Nb2MoAl7Co in Cm by vdW-DF-C09 -> density of states within about 0.4 eV of the Fermi level 0.461 states/eV per atom
Mo2Ta2S3Te5 in P3m1, on the lattice of Mo2V2S3Te5 by vdW-DF2 -> density of states within about 0.4 eV of the Fermi level 0.486 states/eV per atom, spin polarisation near the Fermi level -1.90 %, largest spin moment on one atom 0.232 μB
Ga$_3$Al$_3$N$_4$P$_2$ in P3m1, uniaxially strained by -3% along [11$\bar{2}$0] by DFT-HSE06 -> density of states within about 0.4 eV of the Fermi level 0.029 states/eV per atom
NbSn$_3$S$_2$Se$_6$ in P2/m, uniaxially strained by -1.5% along [001] by r2SCAN+rVV10 -> density of states within about 0.4 eV of the Fermi level 0.226 states/eV per atom, energy relative to the unstrained cell 1.957 meV/atom, uniaxial stress, positive in tension -1.630 GPa
Cd$_5$S$_2$Se$_2$Te in P$\bar{1}$ by HSEsol -> density of states within about 0.4 eV of the Fermi level 0.061 states/eV per atom
MnSn2 in I4/mcm, spins 120° spiral by DFT-PBEsol -> density of states within about 0.4 eV of the Fermi level 0.918 states/eV per atom, largest spin moment on one atom 2.000 μB, energy relative to the parallel start 168.4 meV per Mn atom; vs measured: MnSn2 (I4/mcm): ordered moment 2.33 μB (for Mn, neutron diffraction)
Cr$_4$SbP$_7$ in P1, pressure: 20 GPa by mTASK -> density of states within about 0.4 eV of the Fermi level 0.249 states/eV per atom
W$_2$Ru$_2$Cu$_3$Ni in Cm by vdW-DF2 -> density of states within about 0.4 eV of the Fermi level 0.750 states/eV per atom
Ti5CrMn6 in Immm, at 2.5 GPa by vdW-DF-C09 -> density of states within about 0.4 eV of the Fermi level 0.918 states/eV per atom
Ni$_2$TeSe$_3$ in C2/m by rev-vdW-DF2 -> density of states within about 0.4 eV of the Fermi level 0.532 states/eV per atom
La4GeAsSe2 in Imma, Imma order with 62% unlike pairs by DFT-PBEsol -> density of states within about 0.4 eV of the Fermi level 0.330 states/eV per atom, energy relative to the P2/m order 2.458 meV/atom
Zr$_3$VGa$_2$C$_2$ in P$\bar{3}$m1 by DFT-PBEsol -> density of states within about 0.4 eV of the Fermi level 0.474 states/eV per atom
WSnS4 in Pmmn by r2SCAN+D3(BJ) -> density of states within about 0.4 eV of the Fermi level 0.306 states/eV per atom
Zr5TaRu8Ga2 in P2/m, +2.4% biaxial strain in the (100) plane by DFT-PBEsol -> density of states within about 0.4 eV of the Fermi level 0.311 states/eV per atom, energy relative to the unstrained cell 18.19 meV/atom, mean in-plane stress, positive in tension 7.477 GPa
VZnHgGa in Pmmm by vdW-DF-cx -> density of states within about 0.4 eV of the Fermi level 0.617 states/eV per atom
Cd$_4$N$_2$Se in Cmcm, constrained to the Ca$_4$N$_2$Se lattice by DFT-PBEsol -> density of states within about 0.4 eV of the Fermi level 0.156 states/eV per atom